crystal	space group	case	measured	functional	remark	result
In5P2As3	#44	-0.75% equibiaxial strain in (010)	-	PET-OMat-S (machine-learned potential)	-	energy relative to the unstrained structure 1.025 meV atom⁻¹; mean in-plane normal stress in the tension-positive convention -0.791 GPa
ZnSe	R3m	+1% biaxial strain in the (0001) plane	unstrained ZnSe (F-43m): volume = 22.55 Å³/atom (diffraction)	Stillinger-Weber (force field)	-	V/N 23.0 Å3/atom
MoCrS4	P-6m2	-1.2% biaxial strain in the (0001) plane	-	HSEsol	-	calculated minimum direct band gap 1.205 eV
BP	Fm-3m	-	BP (F-43m): volume = 11.77 Å³/atom (diffraction)	DFT (PBE)	-	V/N 10.1 Å3/atom
lithium vanadium niobium oxide LiVNbO4	#95	-	-	PBE+U	-	formation energy per atom -2.69 eV atom⁻¹
magnesium mercury zinc sulfide MgHgZnS3	#156	-2.4% equibiaxial strain in (0001), other strain components zero	-	GW (G0W0 from PBE)	-	calculated minimum direct band gap 1.713 eV
Al6Se5S	#8	-	-	HSE06@PBE	-	calculated minimum direct band gap 2.067 eV
BaSrPdO3	Imm2	at 3 GPa	-	DFT (PBEsol)	-	length of lattice vector a 3.648 Å; b lattice parameter 3.990 Å; lattice parameter c 12.89 Å; density 6.712 g cm⁻³; mean nearest-neighbor separation 2.188 Å
Fe2AsSb	#38	+3% equibiaxial strain in (001)	-	DFT (PBEsol)	-	length of lattice vector a 5.124 Å; b lattice parameter 11.68 Å; lattice parameter c 6.186 Å; density 8.297 g cm⁻³; mean nearest-neighbor separation 2.426 Å; shortest As–X distance (X in the first shell) 2.345 Å
Hf4ZrC4O	R3m	-	-	MACE-MPA-0 (machine-learned potential)	without LO-TO splitting	highest optical phonon frequency at Γ 661 cm⁻¹
hcp Pd	P63/mmc	+4.5% shear strain between [1-100] and [0001]	-	MEAM (force field)	-	lowest zone-center optical phonon frequency (negative if imaginary) 83.54 cm⁻¹
ZrS2	P42/nmc	-	ZrS2 (α, P-3m1): formation enthalpy = -577.39 kJ/mol, or -1.9948 eV/atom (298 K)	DFT-LDA	-	formation energy per atom -1.64 eV atom⁻¹